Simulation summary

## Cr2TiNbN4 in P2/m, spins parallel
DFT (r2SCAN) results
volume: 9.6 A^3/atom

## K3ErV2O8 in P-3m1
PET-OMat-S (machine-learned potential) results
volume: 17.0 A^3/atom
experiment: volume = 16.26 Å³/atom (293 K, diffraction)

## monoclinic ScICl in #12
rev-vdW-DF2 results
volume: 27.3 A^3/atom

## orthorhombic Ga₂Pd₅Sr in #71, (100) biaxial strain, ε = +1.2%
SevenNet-0 (machine-learned potential) results
volume: 18.5 A^3/atom

## tetragonal Li₈Pt in #139
DFT-PBEsol results
volume: 16.6 A^3/atom

## rhombohedral Ni₃PtS₆ in #155
DFT (r2SCAN) results
volume: 15.5 A^3/atom

## trigonal ordered Cd₀.₃₇₅Zn₀.₆₂₅S₀.₇₅Te₀.₂₅ in #156, (0001) biaxial strain, ε = -0.8%
hybrid DFT (HSE06) results
volume: 23.9 A^3/atom

## Ce2IrRh5B2 in I4/mmm
MACE-MPA-0 (machine-learned potential) results
volume: 15.1 A^3/atom